DFT results

formula, space group, system, theory, remark, result, measured
CdSnO2, P21/m, -, rev-vdW-DF2, -, atomic volume 17 Å^3/atom, -
Ge5Si3Sn2, #160, biaxially strained by -2.25% in the (11-20) plane, GFN1-xTB (tight binding), -, atomic volume 24 Å^3/atom, -
strontium hafnium titanium oxide (Sr3Hf2TiO9), #164, -, GGA-PBEsol, -, m_e* 0.64 m0, -
tin sulfide (SnS2), #227, -, HSEsol, -, computed lowest direct bandgap 2.002 eV, SnS2 (P-3m1): smallest direct gap = 2.88 eV (optical measurement)
iridium nickel germanide (IrNiGe), #194, -, GGA-PBE, -, formation energy -0.1 eV per atom, -
lutetium ruthenium boride (LuRu3B2), #191, "(0001) biaxial strain, ε_∥ = +3%, ε_⊥ = 0", r²SCAN, -, computed band gap E_g 0.0 eV, "unstrained LuRu3B2 (P6/mmm): band gap = 0 eV (a metal, no gap)"
Mn2GaAlIn2, P4mm, -, GGA-PBEsol, not the ground state, net spin moment 0.7 Bohr magnetons per atom, -
pyrite-type O2Ru, -, -, GGA-PBEsol, -, formation energy -1.1 eV per atom, O2Ru (P42/mnm): formation enthalpy = -72.8 kcal/mol (298 K)